Pd$_2$O(SO$_4$) (P2/m)
functional: r2SCAN+rVV10
mean atomic volume: 12.3 Å³/atom

FeHgSn$_2$ (P1)
functional: DFT-r2SCAN
mean atomic volume: 27.5 Å³/atom

SrSiN2 (P21/c)
functional: r2SCAN+rVV10
mean atomic volume: 13.6 Å³/atom
measured: volume 13.71 Å³/atom (150 K, diffraction)

NiB3 (I4/mmm)
functional: DFT-r2SCAN
mean atomic volume: 7.3 Å³/atom